DFT results

Formula & Symmetry & System & measured & Functional & Remark & Result \\
\hline
Ge3N4 & P31c & O substituting for N (site 1 of 4), 1 in 16 & - & GGA-PBEsol & - & calculated widest band gap in the vicinity of the Fermi level 1.580 eV; calculated HOMO-LUMO gap 0.000 eV \\
TlVO3 & Pbcm & P substituting for O (site 3 of 3), 1 in 24 & - & GGA-PBEsol & - & calculated widest band gap in the vicinity of the Fermi level 0.951 eV; calculated HOMO-LUMO gap 0.000 eV \\
AlBNP & P-6m2 & under +1.5% of biaxial strain in the (0001) plane (on the ordered crystal's own axes) & - & r²SCAN & - & calculated widest band gap in the vicinity of the Fermi level 0.717 eV; calculated HOMO-LUMO gap 0.717 eV \\
Mg2C2O3Se3 & C2, No. 5 & - & - & HSE06@PBE & - & calculated widest band gap in the vicinity of the Fermi level 3.354 eV; calculated HOMO-LUMO gap 3.354 eV \\
SnSSe & P3m1, No. 156 & nitrogen at the sulfur position (site 1 of 2), 1-in-8 replacement & SnSSe (alloy, P-3m1): band gap = 1.59 eV (nanostructure, diffuse reflectance) & HSE & doubtful & calculated widest band gap in the vicinity of the Fermi level 0.666 eV \\
InGaAl2N4 & P3m1 & - & - & HSE06@PBE & - & calculated widest band gap in the vicinity of the Fermi level 2.171 eV; calculated HOMO-LUMO gap 2.171 eV \\
GaAl5P3As3 & P3m1, No. 156 & neutral phosphorus self-interstitial, 48-atom simulation cell & - & HSE & doubtful & calculated widest band gap in the vicinity of the Fermi level 0.627 eV; total spin moment m_s of the cell 0.500 μ_B; largest local spin magnetic moment μ_spin 0.094 μ_B \\
SrMgSe2 & R-3m, No. 166 & bromine at the selenium position, -1.5% (0001) biaxial strain ({111} of the parent cubic lattice), 25% Br-doped & - & GGA-PBEsol & doubtful: the moment doesn't fit the electron count, so bands are partly filled on this k-mesh & calculated widest band gap in the vicinity of the Fermi level 1.280 eV; calculated HOMO-LUMO gap 0.000 eV \\
K3ClI2 & P-3m1, No. 164 & tellurium at the iodine position, 1-in-8 replacement & - & HSE & doubtful: the cells may be in different spin or electronic states, so their differences needn't come from the stated change & calculated widest band gap in the vicinity of the Fermi level 3.260 eV; calculated HOMO-LUMO gap 0.000 eV \\
ordered Sb2Se1.5Te1.5 & Pm, No. 6 & neutral tellurium antisite on the selenium site (site 1 of 6), 40-atom simulation cell & undoped Sb2Se1.5Te1.5 (alloy): optical gap = 0.09 eV (optical properties) & DFT-LDA & - & calculated widest band gap in the vicinity of the Fermi level 0.424 eV; calculated HOMO-LUMO gap 0.424 eV \\
InAlPAs & R3m & Sn substituting for In, 1 in 7 & - & WC & - & calculated widest band gap in the vicinity of the Fermi level 1.075 eV; calculated HOMO-LUMO gap 0.000 eV \\
Ga5AlN6 & R3, No. 146 & oxygen at the nitrogen position (site 4 of 4), 16.7% O substitution & - & r2SCANh & - & calculated widest band gap in the vicinity of the Fermi level 1.981 eV; calculated HOMO-LUMO gap 0.000 eV \\